HSE12 run on NiCu (space group Pmma), on the lattice of PtCu finished: calculated energy gap = 0.00 eV
PET-OMAD-S (machine-learned potential) run on chalcopyrite CuAlTe2, at 0.5 GPa finished: isotropic average of the lattice thermal conductivity tensor at 300 K = 9.976 W m⁻¹ K⁻¹, κL (⊥ c, 300 K) = 10.11 W m⁻¹ K⁻¹, κph ∥ c at 300 K = 9.716 W m⁻¹ K⁻¹, isotopically pure lattice thermal conductivity κ_pure at 300 K, averaged over x, y and z = 10.18 W m⁻¹ K⁻¹; vs measured: CuAlTe2 (I-42d) at ambient pressure: thermal conductivity = 5.6 W/(m K) (300 K, less the electrons' part); CuAlTe2 (chalcopyrite, I-42d) at ambient pressure: thermal conductivity = 0.0325 W/(cm K), thermal conductivity = 3.2 W/(m K)
r²SCAN run on ZrTiHf2O8 (space group Immm) finished: Debye temperature derived from elastic moduli = 561.4 K
r²SCAN run on MoVSi2 (space group P2/m), on the lattice of TiVSi2 finished: D(E) averaged from about 0.2 eV below to about 0.2 eV above EF = 0.680 states/eV per atom, ⟨vF⟩ = 5.445 10⁵ m/s
r²SCAN run on CsCl-type VRu, (111) biaxial strain, ε∥ = -3%, ε⊥ = 0 finished: mean nearest-neighbor separation = 2.517 Å, shortest center-to-vertex distance in the V coordination polyhedron = 2.517 Å, longest V bond length in the first coordination shell = 2.586 Å
LAK run on L21 Co2MnGa finished: total magnetic moment per atom = 1.33 μ_B/atom; vs measured: saturation moment per atom = 1.01 μB (cubic Heusler)
HSE12+SOC run on hexagonal Ni2Ge (space group P63/mmc) finished: lowest zone-center optical phonon frequency (negative if imaginary) = 95.90 cm^-1
r2SCAN+D3(BJ) run on SnBr3 (space group C2/m) finished: crystal density = 3.738 g/cm3, mean nearest-neighbor separation = 2.467 Å, lattice parameter a = 6.871 Å, cell parameter along the b axis = 11.91 Å, c-axis lattice parameter = 8.101 Å, conventional unit-cell parameter β = 106.1 °